Simulation summary

formula, space group, functional, result, measured
LiSrBO3, P21/c, vdW-DF2, V/N 12 Å³ per atom, volume = 11.64 Å³/atom (diffraction)
Sr(N3)2, Fddd, HSE06 hybrid DFT, clamped-ion dielectric permittivity ε(∞) 2.75, -
Ni3Ti-type HfPd3, -, DFT (PBEsol), V/N 15 Å³ per atom, volume = 15.57 Å³/atom (diffraction)
spinel CdCr2O4, -, HSE06 hybrid DFT, calculated Eg^dir 4.17 eV, -